First-principles data

Calculations on In3GaPSb3 [Pmm2] with GGA-PBE yield a lattice parameter a of 4.488 Å, a b of 4.519 Å and a lattice parameter c of 12.71 Å.
With GGA-PBEsol, we obtain for an O substitutional on N in delta-tungsten mononitride [P-6m2, No. 187] (under +0.8% of biaxial strain in the (0001) plane, 12.5% O) a lattice parameter a of 2.866 Å, a lattice parameter c of 2.928 Å, an average distance from the impurity site to the 6 nearest atoms of 2.312 Å and an atomic volume change ΔΩ/Ω0 of 2.118 %.
Calculations on a B substitutional on Si (site 2 of 5) in SnSi5Ge6 [P3m1, No. 156] (1 in 20) with GGA-PBEsol yield a lattice parameter a of 3.963 Å, a lattice parameter c of 19.50 Å, an average distance from the impurity site to the 4 nearest atoms of 2.165 Å and an atomic volume change ΔΩ/Ω0 of -1.658 %.
With GGA-PBE, we obtain for HfPtGe2 (hafnium platinum germanide) [Pmn21, No. 31] a lattice parameter a of 3.858 Å, a b of 5.844 Å, a lattice parameter c of 6.467 Å, a volumetric mass density of 11.82 g cm⁻³, an average distance from each atom to its closest neighbor of 2.645 Å and a closest atom–atom distance of 2.606 Å.
With GGA-PBEsol, we obtain for HfOS (hafnium oxysulfide) [P213, No. 198] a lattice parameter a of 5.648 Å. When it is measured, a = 5.682 Å (single crystal, X-ray diffraction).
With GGA-PBEsol, we obtain for Pt4TeS3Se4 [P3m1, No. 156] a lattice parameter a of 7.430 Å and a lattice parameter c of 4.982 Å.
Calculations on a Fe substitutional on Ni in PtNiF4 (platinum nickel fluoride) [Cmmm, No. 65] (1 in 4) with GGA-PBEsol yield a lattice parameter a of 6.917 Å, a b of 7.157 Å, a lattice parameter c of 3.090 Å, an average distance from the impurity site to the 6 nearest atoms of 1.993 Å and an atomic volume change ΔΩ/Ω0 of 1.244 %.
With GGA-PBEsol, we obtain for Zn2SnGeO6 [R3] a lattice parameter a of 5.161 Å and a lattice parameter c of 13.58 Å.